First-principles data

hybrid DFT (HSE06) gives dilead silicate (Pnma) a calculated Eg of 4.34 eV. DFT (LDA) gives TaNb3As4 (P21/m) (at 3 GPa) a calculated Eg of 0.00 eV. rev-vdW-DF2 gives WTiS2Se2 (P-6m2) ((0001) plane strained biaxially by -1.2%) a calculated Eg of 0.00 eV. WC predicts that Mg2Cd2S3Se (Amm2) has a calculated Eg of 1.65 eV. PBEsol+DMFT gives Fe5SbAs3 (Imm2) (shear strain of +4.5% between the [001] and [100] directions) a calculated Eg of 0.00 eV. evGW0@r2SCAN gives a nanosheet of InSiTe3 (ε_biax = +3% in plane) a calculated Eg of 2.06 eV. LAK predicts that In2AlP2As (P3m1) has a calculated Eg of 1.52 eV. DFT (r2SCAN) gives lead(II) titanate (Amm2) a calculated Eg of 2.30 eV. DFT (LDA) predicts that ordered Al0.5Ga1.5O3 (R3) (+3% (0001) biaxial strain, out-of-plane dimension fixed) has a calculated Eg of 2.67 eV. As measured, Al0.5Ga1.5O3 (alloy, monoclinic beta, C2/m) has a band gap of 5.15 eV (film, XPS energy loss onset). HSE06+D3 predicts that ordered GaTe0.5Se0.5 (P-3m1) has a calculated Eg of 0.98 eV. In the lab, GaTe0.5Se0.5 (alloy, monoclinic, C2/m) shows a band gap of 1.8 eV (nanostructure, photoluminescence). DFT (r2SCAN) predicts that Hf2Ti2Cd2AlGa (Pmm2) has a calculated Eg of 0.00 eV. AM05 gives CaZnPH (P63mc) a calculated Eg of 0.75 eV.